1. SnGe$_5$ (tin germanide) (C2/m), -0.5% biaxial strain in the (001) plane: PET-MAD-S 1.6 (machine-learned potential) average volume per atom 25 A^3/atom
2. ordered RbCaAs$_{0.5}$Sb$_{0.5}$ (P4mm), +0.5% biaxial strain in the (001) plane: GW (G₀W₀@PBE) calculated E$_g$ 2.3 eV
3. HfSnCl$_8$ (hafnium tin chloride) (P2): PET-OMat-S+D3(BJ) (machine-learned potential) lowest zone-center optical phonon frequency (negative if imaginary) 39.61 cm⁻¹
4. ordered Ga$_{0.5}$Al$_{0.5}$As$_{0.25}$Sb$_{0.75}$ (R3m), -2.25% uniaxial strain along [0001]: PBEsol average volume per atom 27 A^3/atom
5. ordered Hf$_{0.75}$Zr$_{0.25}$N (Cmmm): PBEsol (remark: without LO-TO splitting) highest-frequency Γ mode without LO–TO splitting 536 cm⁻¹
6. YPdSn (F-43m): WC calculated E$_g$ 0.0 eV
7. Ga$_3$P$_2$Sb (P3m1): PBEsol average volume per atom 23 A^3/atom
8. EuPd2 (Fd-3m): PBE largest single-site spin moment (m$_{max}$) 6.717 μB [experiment: ordered moment 7 μB (single crystal, for Eu, magnetization)]